{"formula": "Fe₈Co₇Ni", "sg": "P4/mmm", "xc": "MEAM (force field)", "volume [Å³/atom]": 11.7}
{"formula": "SnSi₇", "sg": "P4̄3m", "xc": "DFT-PBEsol", "volume [Å³/atom]": 21.6}
{"formula": "Ca2H3PO6", "sg": "P-62m", "case": "+3.6% uniaxial strain along [0001]", "xc": "DFT (r2SCAN)", "volume [Å³/atom]": 10.6}
{"formula": "SnF₂ (tin difluoride)", "sg": "P4₁2₁2", "case": "+0.8% [100] uniaxial strain", "experimental value": "unstrained SnF2 (P212121): volume = 18.11 Å³/atom (diffraction)", "xc": "DFT-PBE", "volume [Å³/atom]": 20.0}
{"formula": "CsMnCl3", "sg": "R-3m", "case": "+1.5% uniaxial strain along [1-100]", "experimental value": "unstrained CsMnCl3 (R-3m): volume = 27.94 Å³/atom (diffraction)", "xc": "DFT-PBEsol", "remark": "not the ground state", "volume [Å³/atom]": 27.1}
{"formula": "NbAl", "sg": "P4/mmm", "xc": "DFT (r2SCAN)", "volume [Å³/atom]": 16.7}
{"formula": "ScGaO₃", "sg": "R32", "case": "-1.2% isotropic strain within the (0001) plane", "xc": "DFT-PBE", "volume [Å³/atom]": 10.8}
{"formula": "CaTi₂SnO₆", "sg": "P4/mmm", "xc": "DFT-PBEsol", "volume [Å³/atom]": 11.6}